DFT results

| compound | space group | case | measured | functional | remark | result |
|---|---|---|---|---|---|---|
| rock-salt ScN | Fm-3m | - | volume 11.39 Å³/atom (diffraction) | PBE | - | mean atomic volume 11.5 Å^3/atom |
| MoReS₄ | P6̄m2, No. 187 | - | - | PBE+D3(BJ) | - | mean atomic volume 17.0 Å^3/atom |
| Li₄TaCo₃O₈ | R3̄m, No. 166 | - | - | MACE-MPA-0 (machine-learned potential) | - | mean atomic volume 9.6 Å^3/atom |
| Ca3P2 | P-3m1 | +1% uniaxial strain along [11-20] | - | GLLB-SC | - | conduction-band effective mass 0.55 m_e |
| hexagonal BN | - | uniaxial strain ε = -1.5% along [0001] | unstrained BN (hexagonal, AA' stacking, P63/mmc): highest zone-centre phonon 1367 cm⁻¹ (infrared spectroscopy) | rev-vdW-DF2 | without LO-TO splitting | highest phonon wavenumber at q = 0 (without LO–TO splitting) 1346 cm^-1 |
| W₂MoReS₈ | Pmm2, No. 25 | - | - | GFN1-xTB (tight binding) | doubtful: it relaxed to a cell whose proportions differ from the given one's by over 8% | mean density of states in a window of roughly ±0.4 eV centred on EF 0.229 states/eV per atom; modulus of rigidity (Hill average) 25.56 GPa; polycrystalline Young's modulus (Hill) 66.62 GPa; Poisson's ratio νH in the Hill approximation 0.303 |
| PbSb₂Te₄ | - | isolated sheet | - | rVV10 | - | ionisation energy 5.30 eV |
| CdI2-type MgI2 | P-3m1 | +2% biaxial strain in the (0001) plane, other dimensions held | - | LDA | - | conduction-band effective mass 0.44 m_e |
| VSe₂ | - | isolated sheet, +1.5% equibiaxial in-plane strain | - | PBE | not the ground state | E_vac − EF 5.04 eV |
| HfSSe | P3m1, No. 156 | -2.4% biaxial strain parallel to (0001) | - | PBE+D3(BJ) | without LO-TO splitting | highest phonon wavenumber at q = 0 (without LO–TO splitting) 320 cm^-1 |
| YAl2N3 | P3m1 | - | - | revPBE | - | theoretical direct band gap 2.639 eV |
| WVS₃Se | P3m1, No. 156 | - | - | PBE+D3(BJ) | - | mean atomic volume 17.6 Å^3/atom |
| dhcp Al | P6₃/mmc, No. 194 | +2% biaxial strain parallel to (0001) | unstrained Al (Fm-3m): volume 16.41 Å³/atom (diffraction) | MEAM (force field) | - | mean atomic volume 17.0 Å^3/atom |
| stishovite (SiO₂) | - | 6 GPa | SiO2 (P42/mnm) at ambient pressure: volume 7.75 Å³/atom (diffraction) | SevenNet-l3i5+D3(BJ) (machine-learned potential) | - | mean atomic volume 7.7 Å^3/atom |
| Cd₂SSe | P3m1, No. 156 | +3% biaxial strain parallel to (112̄0) | - | MACE-MPA-0 (machine-learned potential) | - | E_strain 10.60 meV atom⁻¹; mean biaxial stress (tension positive) 2.034 GPa |
| VNiSi | F4̄3m, No. 216 | - | - | PBE | - | formation energy from the elements -0.33 eV per atom |
| KCu₇O₄ | C2/m, No. 12 | - | - | PBE+D3(BJ) | - | harmonic mean of the directional hole effective masses 1.087 m_e |
| Ca₃TiCAs₂ | P6̄m2, No. 187 | - | - | SevenNet-l3i5 (machine-learned potential) | doubtful: it relaxed to a cell whose proportions differ from the given one's by over 8% | formation energy from the elements -0.51 eV per atom |
| Fe4Co3Pd | Im-3m | +1.5% uniaxial strain along [111] | - | LDA | - | magnetic moment 2.02 μB per atom |
| tetragonal BaTiO3 | P4mm | - | highest zone-centre phonon 520 cm⁻¹ (tetragonal perovskite, powder, 300 K, Raman spectroscopy) | PBEsol | without LO-TO splitting | highest phonon wavenumber at q = 0 (without LO–TO splitting) 523 cm^-1 |
| PI₃ | R3̄, No. 148 | - | - | PET-OMat-S+D3(BJ) (machine-learned potential) | - | mean atomic volume 36.9 Å^3/atom |
| Si₆C₅Ge | P3m1, No. 156 | - | - | rev-vdW-DF2 | - | unit cell dimension a 3.065 Å; lattice parameter c 18.07 Å; crystallographic density Dx 3.404 g/cm3; mean nearest-neighbour (NN) spacing 1.936 Å |
| Pb₂RuSnO₆ | I4/m, No. 87 | - | - | RPBE | - | magnetic moment 0.20 μB per atom |
| Ag7VO6 | R3 | - | - | PBE+U | - | magnetic moment 0.00 μB per atom |
| Pb2F2ClBr | P4mm | +1.5% uniaxial strain along [100] | - | PBE | - | mean atomic volume 22.5 Å^3/atom |
| GeSi₂C₂Sn | Cm, No. 8 | - | - | PBEsol | - | shortest center-to-vertex distance in the Si coordination polyhedron 1.889 Å; largest Si–ligand distance in the first coordination shell 1.996 Å |
| Ga₂AlAs₃ | Imm2, No. 44 | +1.5% biaxial strain parallel to (001) | - | r2SCAN | - | largest Al–ligand distance in the first coordination shell 2.470 Å; strain perpendicular to the (001) plane -1.349 % |
| GeSiS4 | P-4m2 | - | - | PBE+D3(BJ) | doubtful | harmonic mean of the directional hole effective masses 0.998 m_e |
| Hg₂SbI | P6̄m2, No. 187 | 0.5 GPa | - | PBE | - | theoretical electronic band gap 0.00 eV |
| HfTi2VSe8 | P2/m | - | - | r2SCAN+rVV10 | doubtful: the average over energy may be far from the value at the Fermi level itself, and can even change the other way | mean density of states in a window of roughly ±0.4 eV centred on EF 0.287 states/eV per atom |
| InGaN2 | R3m | +2.25% biaxial strain in the (0001) plane, other dimensions held | - | PBEsol | - | E_strain 14.05 meV atom⁻¹; mean biaxial stress (tension positive) 7.307 GPa |
| layered perovskite LiLaNb₂O₇ | I4̄m2, No. 119 | - | - | r2SCAN | - | conduction-band effective mass 0.54 m_e |